DFT results

When unstrained Bi2O2Se (I4/mmm) is measured, the hole mass is 2.41 m_e (single crystal, longitudinal, ARPES). Within r²SCAN, bismuth oxyselenide [I4/mmm] (+0.75% shear strain between [001] and [100]) (remark: doubtful) is found to have a direction-averaged hole mass mh (harmonic mean) of 0.513 m_0.

Within HISS, platinum lead silicide (Pt10PbSi) [Pmmm] is found to have a calculated electronic band gap of 0.00 eV.